Simulation summary

crystal; space group; case; functional; remark; result; experiment
tetragonal CoPt2Pd; P4/mmm; -; WC; -; "electronic density of states near the Fermi level (within about 0.2 eV) 1.092 states/eV per atom; ⟨vF⟩ 3.796 10⁵ m/s; spin polarization around the Fermi energy -25.40 %; largest atomic spin magnetic moment 1.975 μB; μ_orb of the most magnetic element 0.061 μB"; -
rhombohedral Sn3Zn2SeTe4; R3m; -; vdW-DF2; doubtful: it includes the strain energy of another functional's geometry; ΔHf -0.1 eV atom⁻¹; -
trigonal Sc2GaF9; P-3m1; uniaxial [0001] strain of -2.4%; PBEsol; -; "E_strain 1.721 meV per atom; uniaxial normal stress (compression negative) -1.455 GPa"; -
tetragonal Hg2Cd2S3Te; P4mm; -; PBEsol; -; volume per atom 23 Å3/atom; -
L21 TiRu2Si; -; +1% axial strain along [110] at fixed cross-section; TM; -; "electronic density of states near the Fermi level (within about 0.2 eV) 0.020 states/eV per atom; E_strain 1.610 meV per atom; uniaxial normal stress (compression negative) 4.452 GPa"; -
rhombohedral SnC12Si; R3m; -; r2SCAN; -; "density 4.543 g/cm^3; mean nearest-neighbour (NN) spacing 1.611 Å; cell parameter a 2.668 Å; c lattice constant 51.75 Å; average C-site bond length (4 nearest neighbors) 1.687 Å"; -
AgCu3Au3In; P-6m2; -; SCAN; -; calculated electronic band gap 0.0 eV; -
monoclinic SnBr2I2; C2/c; external pressure of 2 GPa; r2SCAN0; -; calculated electronic band gap 3.7 eV; -
Ca3In2As4; C2/m; -; r2SCAN+SOC; -; directionally averaged hole effective mass (harmonic mean) 0.505 m0; -
tetragonal Au4MnS4; I-42m; -; r2SCAN; -; "electronic density of states near the Fermi level (within about 0.2 eV) 0.506 states/eV per atom; spin polarization around the Fermi energy 31.56 %; largest atomic spin magnetic moment 4.113 μB"; -
trigonal Ba3CaSn2O9; P-3m1; -; r2SCAN; -; ΔHf -2.4 eV atom⁻¹; -
tetragonal CoFe3Ni4; P4/mmm; +3% [100]/[001] shear strain; PBEsol+DMFT; -; "maximum long-time d-shell magnetic moment in the paramagnetic phase 2.104 μB; largest instantaneous d-shell magnetic moment 2.527 μB"; -
orthorhombic Au3AgIn3Sb2; C222; -; PET-OMAD-S (machine-learned potential); -; volume per atom 23 Å3/atom; -
monoclinic TlTaO4; P2/c; -; HSE06; doubtful: it includes the strain energy of another functional's geometry; ΔHf -2.0 eV atom⁻¹; -
rhombohedral CrBiTe2; R-3m; -; r2SCAN; -; "density 7.128 g/cm^3; mean nearest-neighbour (NN) spacing 2.808 Å; cell parameter a 3.866 Å; c lattice constant 27.87 Å; average Te-site bond length (3 nearest neighbors) 2.704 Å"; -
tetragonal Ni4Au3; I4/mmm; -; r2SCAN; doubtful; bulk modulus B0 174 GPa; -
trigonal IrCo5Ni4; P3m1; -; PBEsol; -; net spin moment 1.1 Bohr magnetons per atom; -
rhombohedral Ga5NAs3Sb; R3m; -; PET-OMat-S (machine-learned potential); -; lowest zone-centre optic mode frequency (negative when imaginary) 36.52 cm-1; -
Ag2HgSiSTe3; Cm; -; PBE0-1/3; -; calculated minimum direct band gap 2.246 eV; -
PtIn2GeO6; R3; +2.4% uniaxial strain along [0001]; PBEsol; -; volume per atom 12 Å3/atom; -
tetragonal TaMnIr6; P4/mmm; spin spiral with a rotation angle of 120°; PBEsol; -; mean nearest-neighbour (NN) spacing 2.689 Å; -
orthorhombic Zn7S3Se4; Imm2; +0.5% (001) biaxial strain; HSE06; -; calculated minimum direct band gap 2.583 eV; -
triclinic Li7Sn; P-1; constrained to the Li7Al lattice; PBEsol; -; bulk modulus B0 22 GPa; -
orthorhombic YBiO2Se; Cmcm; +2.4% (100) biaxial strain; r2SCAN; -; volume per atom 19 Å3/atom; -
triclinic BaSrY2O5; P-1; +0.75% (001) biaxial strain; PET-OMat-S (machine-learned potential); -; "E_strain 0.821 meV per atom; average in-plane stress (σxx + σyy)/2 (tensile > 0) 1.016 GPa"; -
tetragonal AgSc4AlSe8; P-42m; -; r2SCAN; -; calculated electronic band gap 1.9 eV; -
cubic Ba2MnTeO6; Fm-3m; -; PET-OMat-S (machine-learned potential); -; volume per atom 14 Å3/atom; volume = 13.82 Å³/atom (2 K, diffraction)
tetragonal VMn2Al5; I4/mmm; -; PBEsol; -; volume per atom 14 Å3/atom; -
triclinic C32H34N2O2S2; P-1; external pressure of 4.5 GPa; LDA; -; volume per atom 7 Å3/atom; C32H34N2O2S2 (P-1) at ambient pressure: volume = 9.44 Å³/atom (173 K, diffraction)
tetragonal Ir3CuAl4; P4/mmm; -; HSE06; -; electronic density of states near the Fermi level (within about 0.4 eV) 0.157 states/eV per atom; -
tetragonal Ta5VCr2; I4/mmm; +3% (110) biaxial strain; PBEsol; -; "electronic density of states near the Fermi level (within about 0.2 eV) 1.213 states/eV per atom; E_strain 20.43 meV per atom; average in-plane stress (σxx + σyy)/2 (tensile > 0) 7.517 GPa"; -
KLaSSe; R3m; -; PBEsol+U+SOC; -; directionally averaged hole effective mass (harmonic mean) 0.713 m0; -